Simulation summary

Within HSE06, Ti2S [P63/mmc] (remark: without LO-TO splitting) is found to have a maximum zone-center phonon frequency (no LO-TO splitting) of 372 cm-1. Within HSE06, Zr2FeZn [P4/mmm] is found to have an E_f of -0.14 eV/atom. Within HSE06, NaAgCdSiTe4 [I-4] (remark: without LO-TO splitting) is found to have a maximum zone-center phonon frequency (no LO-TO splitting) of 358 cm-1. Si4GeSn3 [Amm2] was studied in PBEsol, where its Hill shear modulus equals 36.48 GPa, its isotropic Young's modulus in the Voigt–Reuss–Hill (VRH) scheme equals 91.99 GPa, its Poisson's ratio (Voigt–Reuss–Hill average) equals 0.261, its hardness (Vickers, empirical estimate) equals 5.509 GPa, its aggregate compressional wave velocity VP equals 5.043 km s⁻¹ and its polycrystalline shear wave velocity equals 2.869 km s⁻¹. Within r2SCAN, Ag6TeS6 [R-3m] (remark: without LO-TO splitting) is found to have a maximum zone-center phonon frequency (no LO-TO splitting) of 318 cm-1. InAu2Sb [Pm] (+0.75% uniaxial strain parallel to [010]) was studied in MACE-MPA-0 (machine-learned potential) (remark: without LO-TO splitting), where its maximum zone-center phonon frequency (no LO-TO splitting) equals 125 cm-1. Y6AlGaCN [F-43m] was studied in MACE-MPA-0 (machine-learned potential), where its polycrystalline shear wave velocity equals 3.562 km s⁻¹ and its Debye temperature from elastic wave velocities equals 416.3 K. Mg2HgZn2Se5 [I-4m2] was studied in PBEsol (remark: doubtful), where its orientationally averaged electronic relative permittivity εr,∞ equals 7.084 and its directionally averaged long-wavelength refractive index equals 2.662. CsRbZnSe [F-43m] was studied in PBEsol, where its electron effective mass m* equals 0.32 m_e. Within r2SCAN, CSi7 [R3] is found to have a density of 2.730 g/cm^3, an average distance from each atom to its closest neighbor of 2.092 Å, a cell parameter a of 8.827 Å, a c-axis lattice parameter of 5.642 Å and an average distance from the C site to its 4 nearest neighbors of 1.981 Å. HfTaAsP [P63mc] was studied in PBEsol, where its average DOS within approximately ±0.2 eV of the Fermi level equals 0.389 states/eV per atom, its Hill shear modulus equals 88.26 GPa, its isotropic Young's modulus in the Voigt–Reuss–Hill (VRH) scheme equals 224.7 GPa, its C11 equals 240.7 GPa, its C12 equals 114.1 GPa and its C13 equals 129.3 GPa. RbIF2 [C2/m] was studied in r2SCAN, where its maximum phonon frequency at Γ (simulation cell) equals 443.5 cm-1. Within PBEsol, Nb3CuAu2Zn6 [Cmmm] (-3.6% uniaxial strain parallel to [010]) is found to have a frequency of the lowest Γ-point optical mode (negative values denote imaginary frequencies) of 43.60 cm-1. ZrRhNiCu [Pmmm] was studied in PBEsol, where its average DOS within approximately ±0.2 eV of the Fermi level equals 0.312 states/eV per atom and its average vF equals 2.912 10⁵ m/s. Within PET-MAD-S 1.6 (machine-learned potential), In2AlGaSe4 [P1] (-1.6% biaxial strain in the (001) plane) is found to have a strain energy of 2.378 meV/atom and an average in-plane normal stress (+ tensile, − compressive) of -0.875 GPa. NbVB8 [C2/m] (at a pressure of 6 GPa) was studied in r2SCAN, where its maximum first-shell bond length around vanadium equals 2.303 Å and its volume strain εV equals -2.305 %. In experiments on unstrained HfPdSn (F-43m), the volume is 20.83 Å³/atom (diffraction). Within PBEsol, half-Heusler HfPdSn [F-43m] (+2.4% biaxial strain in the (111) plane) is found to have a V/N of 21.4 Å^3/atom. BaZn2Al2 [P4/mmm] was studied in MACE-MPA-0 (machine-learned potential), where its bulk modulus B0 equals 48 GPa. GaVO4 [Fd-3m] was studied in r2SCAN (remark: doubtful), where its electron effective mass m* equals 2.16 m_e. KLuPo2 [P63/mmc] was studied in PBEsol, where its C13 equals 16.02 GPa, its C33 equals 45.70 GPa, its C44 equals 16.59 GPa, its Poisson's ratio (Voigt–Reuss–Hill average) equals 0.251, its aggregate compressional wave velocity VP equals 2.588 km s⁻¹ and its polycrystalline shear wave velocity equals 1.492 km s⁻¹. InGa4AlNAs5 [Cm] was studied in PET-OMat-S (machine-learned potential), where its Hill shear modulus equals 38.75 GPa, its isotropic Young's modulus in the Voigt–Reuss–Hill (VRH) scheme equals 97.01 GPa, its Poisson's ratio (Voigt–Reuss–Hill average) equals 0.252, its hardness (Vickers, empirical estimate) equals 5.851 GPa, its aggregate compressional wave velocity VP equals 4.815 km s⁻¹ and its polycrystalline shear wave velocity equals 2.773 km s⁻¹. Nb2CrMo3 [R-3m] was studied in PBEsol, where its V/N equals 15.9 Å^3/atom. MgSnS2 [P63mc] was studied in r²SCAN+rVV10, where its frequency of the lowest Γ-point optical mode (negative values denote imaginary frequencies) equals 26.55 cm-1. Within PET-OMat-S (machine-learned potential), Y2NS [P63/mmc] is found to have a frequency of the lowest Γ-point optical mode (negative values denote imaginary frequencies) of 83.93 cm-1. When NaInS2 (rhombohedral layered, R-3m) is measured, the highest zone-centre phonon is 293 cm⁻¹ (film, 300 K, Raman). Within vdW-DF-C09, NaInS2 [P-3m1] (remark: without LO-TO splitting) is found to have a maximum zone-center phonon frequency (no LO-TO splitting) of 282 cm-1. Within HSE06, Ge5Sn3 [P-4m2] is found to have an average DOS within approximately ±0.2 eV of the Fermi level of 0.019 states/eV per atom. Within PBEsol, K2AgAs [Cmcm] is found to have an E_f of -0.37 eV/atom. Ca2CuNiGe2 [P-4m2] was studied in AM05, where its E_f equals -0.49 eV/atom. Experiment gives unstrained VO2 (monoclinic M1, P21/c) a band gap of 0.7 eV (approximate, insulating phase below 68 C). Within HSE06, paramontroseite VO2 ((001) in-plane biaxial strain of +1%) (remark: doubtful) is found to have a calculated energy gap of 1.20 eV. K3RbSnGeAs4 [P1] was studied in LDA, where its electron effective mass m* equals 0.14 m_e. LaCuSi [P-6m2] was studied in LDA, where its calculated energy gap equals 0.00 eV. La2YLuO6 [P21/c] was studied in PBEsol, where its Hill shear modulus equals 67.41 GPa, its isotropic Young's modulus in the Voigt–Reuss–Hill (VRH) scheme equals 175.8 GPa, its Poisson's ratio (Voigt–Reuss–Hill average) equals 0.304, its aggregate compressional wave velocity VP equals 5.753 km s⁻¹ and its polycrystalline shear wave velocity equals 3.055 km s⁻¹.